{"compound": "CuAl2VN4", "space_group": "I-42m, tetragonal", "method": "r²SCAN+rVV10", "total magnetic moment per atom [μB per atom]": 0.0}
{"compound": "Cs2SiSb2", "space_group": "Pccn, orthorhombic", "method": "r²SCAN+rVV10", "computed Eg^dir [eV]": 1.18}
{"compound": "Rb2NaYH6", "space_group": "Fm-3m", "method": "r²SCAN+U, at the ground state's structure", "estimated depth of the Ce³⁺ 5d level below the conduction band edge [eV]": 0.88}
{"compound": "Nb2Ni3Si", "space_group": "R-3m, rhombohedral", "method": "r2SCAN", "heat of formation [eV per atom]": -0.5}
{"compound": "BiRhO3", "space_group": "Cmcm, orthorhombic", "method": "r2SCAN", "total magnetic moment per atom [μB per atom]": 0.0}
{"compound": "Sc2O3 (scandia)", "space_group": "Pnma, orthorhombic", "system": "spin polarization neglected", "method": "r2SCAN", "V/N [Å3/atom]": 11, "experiment": "Sc2O3 (Ia-3): volume = 11.80 Å³/atom (diffraction)"}
{"compound": "Cs2Li2CuGaS4 (103)", "space_group": "Ibam, orthorhombic", "method": "r2SCAN", "surface energy γ [J/m^2]": 0.4}
{"compound": "TlInWO6", "space_group": "P321, trigonal", "method": "HSE06", "computed Eg^dir [eV]": 3.29, "calculated density [g/cm³]": 8.71, "decomposition energy (negative if stable) [meV per atom]": 65}
{"compound": "CsTi15B24Sb6", "space_group": "P-31m, trigonal", "method": "r²SCAN+rVV10", "B0 [GPa]": 107}
{"compound": "La2MgSiN4", "space_group": "P21/m, monoclinic", "method": "r²SCAN+rVV10", "calculated density [g/cm³]": 5.85, "decomposition energy (negative if stable) [meV per atom]": 19, "cohesive energy Ec [eV per atom]": 5.79}
{"compound": "Li3Cu3Zn2Al6SeS13", "space_group": "P1", "system": "P on S's site", "method": "the study of a defect (r²SCAN, against HSE06's band edges)", "defect formation energy at mid-gap under the most favorable growth conditions [eV]": 0.70}
{"compound": "ScTi8O6", "space_group": "P-3m1", "system": "(01-12) surface", "method": "r2SCAN", "surface energy γ [J/m^2]": 1.7}
{"compound": "RbLaO2", "space_group": "P63/mmc, hexagonal", "method": "r²SCAN+rVV10", "V/N [Å3/atom]": 19, "experiment": "RbLaO2 (R-3m): volume = 19.82 Å³/atom (diffraction)"}
{"compound": "CaTi4Sn3O12", "space_group": "P4mm, tetragonal", "method": "r2SCAN", "heat of formation [eV per atom]": -2.7}
{"compound": "ordered Sn0.5Si0.5I4 (221)", "space_group": "P213, cubic", "method": "r²SCAN+rVV10", "surface energy γ [J/m^2]": 0.1}
{"compound": "CoIrGa2", "space_group": "Fm-3m, cubic", "system": "spin polarization neglected", "method": "r2SCAN", "shear modulus μ [GPa]": 58.6, "Young's modulus (Y) [GPa]": 161}